First-principles data

hafnia (P6$_{3}$/mmc, #194) by r²SCAN => volume 27 Å³ per atom; vs experiment: HfO2 (P21/c): volume 11.53 Å³/atom (diffraction)
Ca$_{2}$Bi$_{4}$O$_{7}$I$_{2}$ (Cmm2, #35) by r²SCAN+rVV10 => volume 21 Å³ per atom
CsFeZrF7 (Cmcm) by r²SCAN+U => volume 15 Å³ per atom
Ra3PtSn (Pnma) by r²SCAN => volume 45 Å³ per atom
CrMnGaC (R3m, #160) by r²SCAN => volume 12 Å³ per atom
PH$_{2}$Cl$_{3}$ (P1, #1) by r²SCAN+D3 => volume 22 Å³ per atom
CsZn4Sb3 (P4/mmm) by r²SCAN+rVV10 => volume 27 Å³ per atom
RbBeP (P2$_{1}$/m, #11) by r²SCAN+rVV10 => volume 26 Å³ per atom
Mn2FeGaO6 (R3) by r²SCAN+U => volume 10 Å³ per atom
Sr$_{4}$Co$_{3}$O$_{9}$ (Cm, #8) by r²SCAN+U => volume 13 Å³ per atom
Hf$_{2}$ZnBi$_{2}$ (Immm, #71) by PBE => volume 24 Å³ per atom
Cs2ReCl6 (Fm-3m) by r²SCAN => volume 31 Å³ per atom; vs experiment: volume 29.96 Å³/atom (diffraction)